Computed values

1. In₂Te (P6₃/mmc), same cell size and shape as In₂Se: r2SCAN mean nearest-neighbor separation 3.038 Å, Te-site bond length averaged over the 6 nearest neighbours 3.057 Å
2. V6C3N (R3): PBEsol+DMFT largest screened d-shell local moment in the paramagnetic phase 0.188 μ_B, largest instantaneous d-shell magnetic moment 1.791 μ_B, quasiparticle mass enhancement 1/Z 1.271
3. COS (R3m): LDA lowest zone-centre optic mode frequency (negative when imaginary) 116.2 cm-1
4. tetragonal LaOF (P4/nmm): r2SCAN mean atomic volume 16.1 Å^3/atom [expt.: volume = 16.32 Å³/atom (diffraction)]
5. LuPt2Al2 (P4/nmm), -1% uniaxial strain along [110]: r2SCAN a-axis length 4.064 Å, cell length c 10.71 Å, mass per unit volume 11.62 g cm⁻³, mean nearest-neighbor separation 2.588 Å, shortest center-to-vertex distance in the Al coordination polyhedron 2.428 Å, maximum first-shell Al–neighbour separation r_max 2.529 Å
6. C10H10Fe (P21/c), at 2 GPa: rVV10 (remark: doubtful) directional harmonic mean hole mass ⟨1/mh*⟩⁻¹ 8.676 m₀
7. BiScZn (I4/mmm): PET-MAD-S 1.6 (machine-learned potential) (remark: without LO-TO splitting) highest-frequency Γ mode without LO–TO splitting 248 cm-1
8. BiIn₂IrO₈ (Cmmm), -0.8% (001) biaxial strain: r2SCAN calculated band gap Eg 0.20 eV
9. C20H17N3O3 (P1), at 1 GPa: rVV10 a-axis length 5.302 Å, length of lattice vector b 8.829 Å, cell length c 9.187 Å, mass per unit volume 1.494 g cm⁻³, mean nearest-neighbor separation 1.146 Å, shortest center-to-vertex distance in the C coordination polyhedron 1.086 Å [expt.: C20H17N3O3 (P1): a = 5.707, b = 8.886, c = 9.503 Å (single crystal, 293 K, single-crystal X-ray diffraction, on the paper's own axes)]
10. BaScRhO6 (P-31c), -1% biaxial strain in the (0001) plane: r2SCAN mean atomic volume 15.4 Å^3/atom
11. Cl₆PtSr (R3̄m): PBEsol (remark: doubtful: it includes the strain energy of another functional's geometry) formation energy per atom -1.27 eV atom⁻¹
12. PuB12 (Fm-3m), +3% uniaxial strain along [001]: PBEsol mass per unit volume 5.971 g cm⁻³, mean nearest-neighbor separation 1.789 Å, shortest center-to-vertex distance in the B coordination polyhedron 1.706 Å, maximum first-shell B–neighbour separation r_max 1.791 Å, mean strain normal to the load axis -0.534 % [expt.: unstrained PuB12 (fcc, Fm-3m): density = 5.842 g/cm³]
13. Mg3Sn2ZnO6 (P4mm): r2SCAN+D3(BJ) electron band mass 0.34 m₀
14. AlFe₃ (Fm3̄m): LDA (VWN) net magnetic moment μ 1.36 μ_B/atom [expt.: saturation moment per atom = 1.3 μB]
15. ordered In₀.₈Ga₀.₂As₀.₆Sb₀.₄ (Imm2): LDA calculated band gap Eg 0.00 eV
16. NbRu (P4/nmm): HSE06 (remark: doubtful) average vF 5.387 10⁵ m/s
17. Al₄GeSb₂Se (I4̄2m), same cell size and shape as Ga₄GeSb₂Se: PET-MAD-S 1.6 (machine-learned potential) modulus of rigidity (Hill average) 30.80 GPa, Hill-averaged Young's modulus 78.12 GPa, stiffness matrix element C11 82.22 GPa, stiffness matrix element C12 43.17 GPa, stiffness matrix element C13 41.74 GPa, stiffness matrix element C33 87.44 GPa
18. C₁₀H₁₀AuN₂S₈ (P1̄): r2SCAN+D3(BJ) formation energy per atom -0.03 eV atom⁻¹
19. CaMgO₆Zr₂ (Pmn2₁): rigid-ion Morse (force field) (remark: without LO-TO splitting) highest-frequency Γ mode without LO–TO splitting 904 cm-1
20. Au6InSb (Pmm2), -1.5% uniaxial strain along [100]: LDA (remark: doubtful: the k-mesh, or the interpolation on it, may be too coarse) density of states N(E) averaged over approximately EF ± 0.2 eV 0.315 states/eV per atom
21. Pb4Fe3O8Cl (P4/mmm), at 12 GPa: r2SCAN (remark: doubtful: the average over energy may be far from the value at the Fermi level itself, and can even change the other way) density of states N(E) averaged over approximately EF ± 0.4 eV 0.231 states/eV per atom
22. Al₄Co₅Si (P4/mmm): PET-OMat-S (machine-learned potential) modulus of rigidity (Hill average) 87.15 GPa, Hill-averaged Young's modulus 225.4 GPa, stiffness matrix element C11 254.6 GPa, stiffness matrix element C12 146.9 GPa, stiffness matrix element C13 150.6 GPa, stiffness matrix element C33 229.6 GPa
23. GaHf₂Mn₃ (R3̄m), at a pressure of 20 GPa: PET-OMat-S (machine-learned potential) mean atomic volume 13.2 Å^3/atom
24. Sn2Ge2SSe3 (Cmmm): r2SCAN calculated band gap Eg 0.00 eV